DFT results

4Hb-TaS2 (P63/mmc), +0.5% biaxial strain in the (0001) plane | LDA+SOC | N(E) within ~0.4 eV of E_F 0.541 states/eV per atom
La₄AsSe₇ (P-4m2, tetragonal) | SG4 | N(E) within ~0.4 eV of E_F 0.176 states/eV per atom
TaZrMg₂N₄ (Imma, orthorhombic), Imma order with 62% unlike pairs | hybrid DFT (HSE06) | N(E) within ~0.4 eV of E_F 0.119 states/eV per atom
Cu₄Zr₆TiY (I4mm, tetragonal) | DFT-PBEsol | N(E) within ~0.4 eV of E_F 0.748 states/eV per atom | polycrystalline shear modulus in the Voigt-Reuss-Hill approximation 44.73 GPa | isotropic Young's modulus in the Voigt–Reuss–Hill (VRH) scheme 117.8 GPa | elastic modulus C11 153.1 GPa | elastic modulus C12 84.98 GPa | elastic modulus C13 86.42 GPa
SnNi₂Cr (Pm-3m, cubic) | DFT (r2SCAN) (remark: not the ground state) | N(E) within ~0.4 eV of E_F 0.670 states/eV per atom | near-E_F spin polarization 38.06 % | maximum atom-resolved spin moment 2.938 Bohr magnetons
Sc2IrNi2Pt (P1) | DFT-PBEsol | N(E) within ~0.4 eV of E_F 0.870 states/eV per atom | ΔE vs. C2/m order 19.64 meV per atom
Zn₆NiMn (I4/mmm, tetragonal), at 3 GPa | r2SCAN+rVV10 | N(E) within ~0.4 eV of E_F 0.328 states/eV per atom | maximum atom-resolved spin moment 3.307 Bohr magnetons
Ga₅FeU (P4/mmm, tetragonal) | PBEsol+SOC | N(E) within ~0.4 eV of E_F 0.951 states/eV per atom | maximum atom-resolved spin moment 1.181 Bohr magnetons | maximum magnitude of the site-projected orbital moment 1.325 Bohr magnetons
Ge₃Bi₆SbAs₂ (C2/m, monoclinic) | WC | N(E) within ~0.4 eV of E_F 0.523 states/eV per atom
Ti₂ZrSi₃ (I4/mmm, tetragonal), on the lattice of ZrPd2Si3 | DFT (r2SCAN) | N(E) within ~0.4 eV of E_F 0.645 states/eV per atom
Ba₄TeSI₂ (P2/m, monoclinic) | DFT (r2SCAN) | N(E) within ~0.4 eV of E_F 0.466 states/eV per atom
Al₄Ga₂N₃As₃ (P3m1, trigonal), -1.6% uniaxial strain along [1-100] | DFT-PBEsol | N(E) within ~0.4 eV of E_F 0.118 states/eV per atom | strain energy 1.375 meV per atom | uniaxial tensile stress (negative in compression) -1.821 GPa
Pt5SSe4Te5 (P3m1), -0.5% biaxial strain in the (0001) plane | DFT (LDA) | N(E) within ~0.4 eV of E_F 0.380 states/eV per atom
PtHf₄Se₆Te₄ (P3m1, trigonal) | DFT (LDA) | N(E) within ~0.4 eV of E_F 0.236 states/eV per atom
barium manganese tungstate (Ba₂MnWO₆) (C2/m, monoclinic), on the lattice of Sr2MnWO6 | DFT-PBEsol | N(E) within ~0.4 eV of E_F 0.267 states/eV per atom | near-E_F spin polarization 15.92 % | maximum atom-resolved spin moment 3.620 Bohr magnetons; vs experiment: unstrained Ba2MnWO6 (cubic double perovskite, Fm-3m): ordered moment 4.5 μB (for Mn, 2 K, neutron powder diffraction)
Al₈Pt₃Pd (Pm-3m, cubic) | PBEsol+SOC (remark: doubtful) | N(E) within ~0.4 eV of E_F 0.340 states/eV per atom
Au6In5Bi (R32) | DFT-PBEsol | N(E) within ~0.4 eV of E_F 0.367 states/eV per atom
Nb₂TiHfSi₈ (P2, monoclinic) | WC | N(E) within ~0.4 eV of E_F 0.279 states/eV per atom
CaPd4O8 (R-3m), -1.5% biaxial strain in the (0001) plane | r2SCAN+rVV10 (remark: doubtful: the average over energy may be far from the value at the Fermi level itself, and can even change the other way) | N(E) within ~0.4 eV of E_F 0.774 states/eV per atom
Mo₁₃V₃ (Amm2, orthorhombic) | mBEEF | N(E) within ~0.4 eV of E_F 0.548 states/eV per atom
Zn₃Au₅PdMg₃ (Imm2, orthorhombic) | r2SCAN+SOC | N(E) within ~0.4 eV of E_F 0.252 states/eV per atom
Al₇P₂N₃Sb₂ (Cm, monoclinic) | DFT-PBEsol | N(E) within ~0.4 eV of E_F 0.140 states/eV per atom
B7N5P2 (R3m), -1.5% biaxial strain in the (11-20) plane | DFT (r2SCAN) | N(E) within ~0.4 eV of E_F 0.044 states/eV per atom | strain energy 8.115 meV per atom | direction-averaged in-plane stress σ_ip (positive for tension) -11.72 GPa
InCdAg₃Au₄ (P-1, triclinic), P-1 order with 100% unlike pairs | hybrid DFT (HSE06) | N(E) within ~0.4 eV of E_F 0.236 states/eV per atom